DFT results

compound  symmetry  measured  method  volume per atom [Å³ per atom]
InSe$_3$Si  R$\bar{3}$  -  r²SCAN+rVV10  25.0
Sb$_4$SiTe$_7$  P$\bar{3}$m1  -  optB86b-vdW  31.1
FeZn  P4/nmm  -  r2SCAN  12.8
Ag$_2$Br$_6$Te  R$\bar{3}$  -  r²SCAN+rVV10  29.0
ordered Hg$_{0.25}$Zn$_{0.75}$Te  I$\bar{4}$2m  -  r2SCAN  30.1
La$_2$O$_9$Si$_3$  P6$_3$/m  -  r²SCAN0  14.4
AgCuPbTe$_3$  P2$_1$/m  -  r²SCAN+rVV10  27.4
Au$_5$LiZn$_2$  Pbam  -  r2SCAN  15.9
Ca2Pd2Sn  C2/c  -  r2SCAN  22.8
HgO$_2$Pr$_2$  I4/mmm  -  r2SCAN  21.6
CsNaSn  P-3m1  -  rev-vdW-DF2  50.7
La3IrPt  C2/m  -  r2SCAN  31.1
Cu$_{18}$HgP$_{18}$Sr$_{17}$  P$\bar{3}$m1  -  HSE06  20.8
ζ-N$_3$Ti$_4$  -  -  OFR2  10.6
Zr2CuSb3  P-4m2  volume = 22.51 Å³/atom (diffraction)  PBEsol  21.4
lanthanum scandate (LaScO$_3$)  R$\bar{3}$c  LaScO3 (Pnma): volume = 13.31 Å³/atom (diffraction)  r²SCAN+rVV10  13.2